First-principles data

Cu3SbS4 (Amm2, orthorhombic), Ima2 configuration by r2SCAN (remark: doubtful: a label or description may not fit the structure that was computed) => volume 18.6 A^3/atom [experiment: Cu3SbS4 (I-42m): volume = 19.49 Å³/atom (diffraction)]
Tl2ZnF4 (I4/mmm, tetragonal) by PBEsol => computed minimum direct band gap 3.481 eV
Cr4Mn2CAs (P-3m1, trigonal) by PBEsol => ΔEf 0.14 eV/atom
Sr2Ti2Sb2OF2 (I4/mmm, tetragonal), +2.25% biaxial strain in (001), no Poisson relaxation by r2SCAN => lowest zone-center optical phonon frequency (negative if imaginary) 68.04 cm⁻¹